formula	symmetry	system	method	V/N [Å3/atom]	measured
α-Ta2C	P-3m1	-	r2SCAN+rVV10	13.7	volume 13.77 Å³/atom (293 K, diffraction)
orthorhombic magnesium germanium nitride	Pna21, No. 33	-	r2SCAN	11.8	-
TlBi2O2Cl5	C2221, No. 20	-	HSE06+D3	21.9	-
CaPd3	P63/mmc, No. 194	spin-restricted	r2SCAN	17.2	-
SrCu	Pnma, No. 62	-	r2SCAN	28.3	-
half-Heusler YAuSn	-	-	r2SCAN+rVV10	24.7	YAuSn (P63mc): volume 22.87 Å³/atom (diffraction)
1T-tantalum disulphide	P-3m1, No. 164	-	r2SCAN+rVV10	19.5	TaS2 (Fmm2): volume 35.06 Å³/atom (diffraction)
PaPt3Ge	P4mm, No. 99	-	r2SCAN	18.6	-
Rh3TeS	P4mm, No. 99	-	r2SCAN	17.2	-
Sr2NiNbO6	R-3, No. 148	-	r2SCAN	12.0	-
Cs2CaMgCl6	Fm-3m	-	r2SCAN+rVV10	28.0	-
RbLaMo2O8	I-4, No. 82	-	r2SCAN	15.4	-
H-lanthanum orthoborate	-	-	r2SCAN+rVV10	12.7	volume 12.86 Å³/atom (diffraction)
Th2N2S	P-3m1	-	HSE06	19.2	-
BaCa2Mg3Si3	P4/nmm, No. 129	-	PBE	25.1	-
Ti5Sn3C3	P3m1, No. 156	-	r2SCAN	15.3	-
ScRe2BC	Cmcm, No. 63	-	r2SCAN	12.5	-
K3BiAs6Se12	P-3, No. 147	-	r2SCAN+rVV10	28.6	-
LaThPbSb	Pmm2, No. 25	-	PBEsol	33.0	-
AlSbO4 (aluminium antimonate)	P-421m, No. 113	-	r2SCAN	10.2	-
Ac3In	Pm-3m, No. 221	-	r2SCAN+rVV10	37.5	-
Pb8Zn3F22	Pc, No. 7	-	r2SCAN	14.8	-
TbSc2Ni3Sb3	Imm2, No. 44	-	r2SCAN	19.5	-
ReAlSi	Fdd2	-	r2SCAN	13.4	-